In the lab, HgCl (I4/mmm) shows a volume of 27.35 Å³/atom (diffraction). HgCl (mercury(I) chloride) in Pna21, No. 33 was studied in r²SCAN+rVV10, where its volume per atom equals 26.0 Å^3/atom.

NiZr2S4 in P-3m1 was studied in r²SCAN+rVV10, where its volume per atom equals 19.1 Å^3/atom.

As measured, Cs3As (P63cm) has a volume of 46.77 Å³/atom (293 K, diffraction). Cs3As (caesium arsenide) in Pmmn, No. 59 was studied in r2SCAN, where its volume per atom equals 43.5 Å^3/atom.

Measurements on VO2 (P21/c) find a volume of 9.79 Å³/atom (diffraction). VO2 in R-3 was studied in r2SCAN, where its volume per atom equals 12.8 Å^3/atom.

Within r2SCAN, Bi2Ir2O7 in Fd-3m is found to have a volume per atom of 12.5 Å^3/atom.

Within r²SCAN+rVV10, the rubidium lithium indium iodide Rb2LiInI6 in Fm-3m, No. 225 is found to have a volume per atom of 39.8 Å^3/atom.

Within PBE, the calcium yttrium hydride CaY3H5 in P4/nmm, No. 129 (no spin) is found to have a volume per atom of 16.4 Å^3/atom.

When FeO(OH) (Cmc21) is measured, the volume is 9.32 Å³/atom (diffraction). lepidocrocite (ferric oxyhydroxide) in Cmc21, No. 36 was studied in r²SCAN+rVV10, where its volume per atom equals 9.1 Å^3/atom.

Within PBE, MnOs intermetallic in Pnma, No. 62 is found to have a volume per atom of 12.7 Å^3/atom.

Within r²SCAN+rVV10, the barium lanthanum oxide Ba2La6O11 in R-3m, No. 166 is found to have a volume per atom of 17.3 Å^3/atom.

MnBr2 in C2/m was studied in r²SCAN+rVV10, where its volume per atom equals 25.7 Å^3/atom.

Pd9In in P4/m was studied in PBE, where its volume per atom equals 15.7 Å^3/atom.